We ran r2SCAN with spin–orbit coupling on ZnGaAlTe4 (space group I-4) and found that its thermopower S (undoped, T = 600 K) is -104 uV/K.
When Sr2RhAu (space group P21/m) is calculated with DFT-r2SCAN, the asymmetry parameter η of the Rh EFG tensor is 0.11, the zz component of the Au electric-field-gradient tensor in its principal axis system is 22.5 ×10²¹ V/m², the asymmetry parameter η of the Au EFG tensor is 0.77, the abs(CQ) for Au is 297 MHz and the highest ν_NQR(Au) is 162 MHz.
When Pt3AuB (space group C2/m) is calculated with DFT-r2SCAN, the zz component of the Au electric-field-gradient tensor in its principal axis system is 11.7 ×10²¹ V/m², the asymmetry parameter η of the Au EFG tensor is 0.00, the abs(CQ) for Au is 155 MHz, the highest ν_NQR(Au) is 77.6 MHz and the zz component of the B electric-field-gradient tensor in its principal axis system is -0.37 ×10²¹ V/m².
When Rb3Tl3HgF8 (space group R-3m) is calculated with DFT-r2SCAN, the zz component of the Hg electric-field-gradient tensor in its principal axis system is -1.22 ×10²¹ V/m², the asymmetry parameter η of the Hg EFG tensor is 0.00, the abs(CQ) for Hg is 11.4 MHz and the highest ν_NQR(Hg) is 5.69 MHz.
We ran HSE06 with a spin-orbit shift on Bi2Te2S on GeBi2Te4 and found that its calculated bandgap of GeBi2Te4 is 0.532 eV and its calculated bandgap of Bi2Te2S is 0.576 eV.
When PbS(100) (Fm-3m)/MgO(100) (Fm-3m) is calculated with r2SCAN+rVV10 with HSE06 band edges (remark: this method missed its lab check), the conduction band offset Ec(PbS) − Ec(MgO) is -4.64 eV.
When In6GaSn (space group P-1) is calculated with DFT-r2SCAN, the energy above the hull (EAH) is 57 meV per atom.
We ran r2SCAN with HSE06 band edges on a N-on-O antisite in Zr2ON2 (space group P1) (1a site, fractional coordinates 0.29, 0.3, 0.82, growth limit where the defect forms most readily) (remark: further charges may be stable) and found that its defect formation energy at mid-gap is 0.72 eV.
We ran r2SCAN+rVV10 on the 197Au Mössbauer spectrum of CsAuP (space group Cmce) and found that its Mössbauer quadrupole splitting of gold is -7.62 mm/s, its zz component of the Au electric-field-gradient tensor in its principal axis system is -71.1 ×10²¹ V/m² and its asymmetry parameter η of the Au EFG tensor is 0.26.
We ran DFT-r2SCAN on cubic perovskite strontium manganite and found that its AFM ordering temperature (TN) is 163 K, its T_MFA is 272 K, its Weiss constant θ is -430 K, its spin wave (SW) bandwidth WSW is 45 meV and its speed of the fastest magnons is 14 km s⁻¹. When SrMnO3 (Pm-3m) is measured, the Néel temperature is 260 K (perovskite).
When alpha-gallium phosphate (T/K = 300) is calculated with DFT-r2SCAN, the lattice thermal conductivity (kL) is 5.0 W/(m·K), the lattice contribution to thermal conductivity in the isotopically pure limit is 5.0 W/(m·K), the lattice contribution to the thermal conductivity with 100 nm grains is 3.3 W/(m·K), the lattice thermal diffusivity αL is 2.4 mm²/s and the heat-capacity-weighted relative anharmonic linewidth (% of phonon frequency) is 1.8.
When TiNb2Pt (space group Ama2) is calculated with DFT-r2SCAN, the zz component of the Pt electric-field-gradient tensor in its principal axis system is 2.12 ×10²¹ V/m² and the asymmetry parameter η of the Pt EFG tensor is 0.16.
We ran r2SCAN with spin–orbit coupling on CaCrNiP2 (space group I-4m2) and found that its orbital moment per Ca atom (M ∥ c) is -0.002 Bohr magnetons, its μ_orb of Ca (spins ∥ a) is -0.001 Bohr magnetons and its μ_orb of Cr (spins ∥ a) is -0.001 Bohr magnetons.
We ran DFT-r2SCAN on SrGaGeH (space group P3m1) (T/K = 600) and found that its percent of heat-carrying phonon scattering due to four-phonon processes is 19.
When O-site Cl in NaVO2F2 (space group P21) (2a site, fractional coordinates 0.22, 0.04, 0.56, growth limit where the defect forms most readily) is calculated with r2SCAN with HSE06 band edges (remark: further charges may be stable), the defect formation energy at mid-gap is 0.07 eV.
When Ca2CuRhN2 (space group Pmmm) is calculated with DFT-r2SCAN, the visible light transmittance of a 10 nm film is 52 %.
When Sc4Ru3Ir (space group I4/mmm) is calculated with DFT-r2SCAN, the abs(CQ) for Ir is 38.5 MHz and the highest ν_NQR(Ir) is 19.2 MHz.
When CoF3 (space group P3121) is calculated with r2SCAN+U, the splitting between the top valence band and the next same-spin band is 0.00 eV.
We ran DFT-r2SCAN on Y4CSe (space group C2/c) and found that its zz component of the C electric-field-gradient tensor in its principal axis system is -0.41 ×10²¹ V/m², its asymmetry parameter η of the C EFG tensor is 0.25, its zz component of the Se electric-field-gradient tensor in its principal axis system is -1.98 ×10²¹ V/m² and its asymmetry parameter η of the Se EFG tensor is 0.96.
When a neutral C vacancy in Bi2(CO3)3 (space group I213) (C-rich) is calculated with DFT-r2SCAN, the unrelaxed E_form is 10.15 eV and the net moment change is 2 Bohr magnetons.
When Y3FeGa3Sn2 (space group P-62m) is calculated with DFT-r2SCAN, the mean Fe spin magnetic moment including the spin polarization it induces is 1.57 Bohr magnetons.
When Zn4B6O12S (space group I-43m) (T/K = 300) is calculated with DFT-r2SCAN, the lattice thermal conductivity (kL) is 27 W/(m·K), the lattice contribution to the thermal conductivity with 100 nm grains is 7.8 W/(m·K) and the lattice thermal diffusivity αL is 11 mm²/s.
When Co on Li's site in LiVO2(TeO3) (space group P212121) is calculated with r2SCAN with HSE06 band edges (remark: further charges may be stable), the 300 K emission peak width (FWHM) for capture of a VBM hole by the 0 charge state is 0.67 eV.
When AgCuZnSnSe4 (space group I-4) is calculated with GW (G0W0@HSE06), the calculated smallest direct gap is 1.10 eV, the calculated electronic band gap Eg with SOC included is 1.07 eV and the calculated min. direct gap (incl. SOC) is 1.07 eV. Experiment gives AgCuZnSnSe4 (alloy, I-4) a band gap of 1.12 eV (film).